First-principles data

Formula & Space group & Case & Method & Remark & Highest zone-center phonon frequency [cm-1] & expt. \\
\hline
PaIr3 & Pm-3m, #221 & ε_biax = -1.2% in the (001) plane & GGA-PBEsol & without LO-TO splitting & 181 & - \\
alpha-BiB3O6 & C2 & -1.6% uniaxial strain along [001] & GGA-PBEsol & without LO-TO splitting & 1458 & unstrained BiB3O6 (C2): highest zone-centre phonon = 1484 cm⁻¹ (single crystal, 300 K, polarized infrared reflectivity) \\
CrSe2 & P63/mmc & -1% biaxial strain in the (0001) plane & r2SCAN+rVV10 & without LO-TO splitting & 411 & - \\
ordered AlP0.5As0.5 & R3m, #160 & uniaxial strain ε = +0.75% along [11-20] & GFN1-xTB (tight binding) & without LO-TO splitting & 392 & - \\
Pt2ZnSn & F-43m, #216 & under an applied pressure of 8 GPa & GGA-PBEsol & without LO-TO splitting & 178 & - \\
NaLuO2 & I41/amd, #141 & ε_biax = +0.75% in the (001) plane & GGA-PBE & without LO-TO splitting & 437 & - \\
A15 V3As & - & ε_biax = +1.5% in the (110) plane & GGA-PBE & without LO-TO splitting & 283 & - \\
Rb4SnS4 & P-43m, #215 & - & PET-MAD-S 1.6 (machine-learned potential) & without LO-TO splitting & 325 & - \\
WRu & P4/mmm, #123 & - & PET-OMat-S (machine-learned potential) & without LO-TO splitting & 199 & - \\
PbGeSTe & R3m & - & PET-OMat-S (machine-learned potential) & without LO-TO splitting & 191 & - \\
ordered Ge0.125Si0.875 & Pm, #6 & uniaxial strain ε = -1.2% along [001] & PET-MAD-S 1.6 (machine-learned potential) & without LO-TO splitting & 504 & - \\
rock-salt AgCl & Fm-3m & +2.4% biaxial strain in the (111) plane & PBE+D3(BJ) & without LO-TO splitting & 120 & unstrained AgCl (Fm-3m): highest zone-centre phonon = 105 cm⁻¹ (290 K, far-infrared reflection) \\
In2SeS & R3m & -0.75% biaxial strain in the (0001) plane & optB88-vdW & without LO-TO splitting & 262 & - \\
Hg6PAs & P-6m2 & - & PET-OMAD-S (machine-learned potential) & without LO-TO splitting & 143 & - \\
KInSe2 & I-42d, #122 & - & GGA-PBE & without LO-TO splitting & 209 & - \\
B2NP & P-6m2, #187 & - & r2SCAN+D4 & without LO-TO splitting & 1367 & - \\
GeSi2 & P3m1, #156 & uniaxial strain ∥ [0001]: -3%, transverse dimensions constant & Tersoff (force field) & without LO-TO splitting & 537 & - \\
MnSe & P63/mmc, #194 & ε_biax = +1.5% in the (10-10) plane & GGA-PBEsol & without LO-TO splitting & 194 & - \\
In2GaAsSb2 & P3m1, #156 & - & RPBE & without LO-TO splitting & 195 & - \\
InAlO3 & R-3c & on the lattice of YAlO3 & GGA-PBEsol & without LO-TO splitting & 690 & - \\
Ga2PAs & P3m1 & - & GGA-PBEsol & without LO-TO splitting & 350 & - \\
Rb2InGaSe4 & I-42m, #121 & - & LDA & without LO-TO splitting & 254 & - \\
fluorite-type CoSi2 & - & - & RPBE & without LO-TO splitting & 321 & - \\
ordered Cs0.5K0.5 & Pm-3m, #221 & - & PET-OMat-S (machine-learned potential) & without LO-TO splitting & 45 & - \\